A neutral Mo vacancy (site 1 of 4) in Mo4S5Te3 (P3m1) (36-atom cell) was studied in r²SCAN+D3(BJ), where its computed energy of the lowest unoccupied state relative to the highest occupied state equals 0.000 eV.
vacancy-ordered double perovskite Cs2TeBr6 was studied in PBE, where its crystal density equals 3.992 g/cc, its mean NN distance equals 3.022 Å, its lattice parameter along the a axis equals 11.32 Å and its average nearest-neighbor distance around Cs (CN = 12) equals 4.005 Å. Experimentally, Cs2TeBr6 (Fm-3m) has a = 10.869 Å (powder, synchrotron X-ray diffraction).
orthorhombic Cd3SSeTe (Imm2) was studied in HSE06@PBE, where its computed widest band gap in the vicinity of the Fermi level equals 1.226 eV and its computed energy of the lowest unoccupied state relative to the highest occupied state equals 1.226 eV.
A neutral hafnium antisite on the titanium site (HfTi) in hexagonal Hf3Ti2Ga3 (P6_3/mcm) (supercell of 32 atoms) was studied in PBEsol (remark: doubtful), where its M_tot per cell equals 2.363 μB and its max. atomic spin moment ms equals 0.252 μB.
Within PBE, a (0001) film of Mg3Sn (about 13 Å thick) is found to have a density of states within about 0.2 eV of the Fermi energy of 0.410 states/eV per atom.
the (0001) hexagonal Si3As3N surface (P6_3/m) (t_film = 5.7 Å) was studied in PET-MAD-S 1.6 (machine-learned potential), where its surface energy per unit area equals 0.36 J/m².
A (0001)-oriented film of Ge3N4 (approximately 8 Å thick, with Sb on the outermost N sites) was studied in RPBE, where its E_vac − E_VBM equals 4.82 eV.
Within HSE06@PBE, a (10-10) film of MgTe (about 12 Å thick, with Se for the outermost Te) is found to have a computed lowest direct band-gap energy E_dir of 3.205 eV.